DFT results

PBE run on cobalt gallate (CoGa2O4) (space group Imma, no. 74) finished: average volume per atom = 10.6 Å³ per atom
BLYP run on β-Ti3Au (space group Pm-3n, no. 223) finished: average volume per atom = 17.3 Å³ per atom [experimental value: volume 16.54 Å³/atom (diffraction)]